DFT (PBEsol) run on LiHg2InSe2S2 (space group P-4), -1% biaxial strain parallel to (001) finished: hole effective mass (harmonic mean over directions) = 0.244 m_e, E(ε) − E(0) = 0.783 meV/atom, average in-plane stress (tensile positive) = -0.443 GPa
r2SCANh run on K7Au5Sb4O16 (space group P2) finished: calculated minimum direct band gap = 2.339 eV
DFT (PBEsol) run on Ba4AsTe3 (space group Pm-3m), on the lattice of Ba4AsSe3 finished: Hill-averaged Poisson ratio = 0.358
r2SCAN+D3(BJ) run on RnF3 (space group P21/c) finished: formation energy from the elements = -0.94 eV per atom
HSE06 hybrid DFT run on Ba3Sr3Pb2SbGe3 (space group C2), -1% biaxial strain in the (010) plane finished: mean density of states in a window of roughly ±0.4 eV centred on EF = 0.420 states/eV per atom
HSE12 run on La4WAs2Te (space group P2/m) (remark: without LO-TO splitting) finished: maximum zone-center phonon frequency (no LO-TO splitting) = 177 cm^-1
DFT (PBEsol) run on AuSn4InSb4 (space group P2), under 3 GPa finished: maximum first-shell bond length around gold = 2.900 angstrom, relative volume change = -4.442 %
r2SCAN meta-GGA run on CsKPH5 (space group Cm) finished: hole effective mass (harmonic mean over directions) = 1.647 m_e
SOGGA run on In3Al2P2Sb3 (space group R3m), ε = +2.4% along [1-100], all other strain components zero finished: calculated bandgap = 0.00 eV
DFT (PBEsol) run on SrO2 (strontium peroxide) (space group C2/c), strained +1.5% in shear between [010] and [001] (remark: doubtful: the differences between the cells may be largely numerical noise or rounding) finished: hole effective mass (harmonic mean over directions) = 1.641 m_e
GFN1-xTB (tight binding) run on Mo4S6TeSe (space group Pm) (remark: doubtful: it relaxed to a cell whose proportions differ from the given one's by over 8%) finished: atomic volume = 18.3 Å^3/atom
rev-vdW-DF2 run on TlHO (space group P-1) finished: mass per unit volume = 7.155 g/cm^3, mean nearest-neighbour (NN) spacing = 1.746 angstrom, unit-cell parameter a = 3.585 angstrom, lattice parameter b = 3.597 angstrom, unit-cell edge length c = 9.211 angstrom, Tl-site bond length averaged over the 3 nearest neighbours = 2.241 angstrom; vs experiment: TlHO (phase not stated): density = 7.44 g/cm³ (298 K)
r2SCAN+D3(BJ) run on Sb4TeSe3Cl4 (space group P3m1), -0.8% biaxial strain in the (0001) plane finished: electron band mass = 0.26 m_e
r2SCAN+SOC run on Mn3N2 (manganese(II) nitride) (space group I4/mmm), +2% biaxial strain parallel to (001) (remark: not the ground state) finished: magnetic moment per atom = 1.79 μ_B/atom
SevenNet-0 (machine-learned potential) run on Zr5C4O (space group Immm) finished: formation energy from the elements = -1.26 eV per atom
SCC-DFTB (tight binding) run on C (space group C2/m), -0.5% uniaxial strain along [100] finished: atomic volume = 6.0 Å^3/atom; vs experiment: unstrained C (Fd-3m): volume = 5.67 Å³/atom (293 K, diffraction)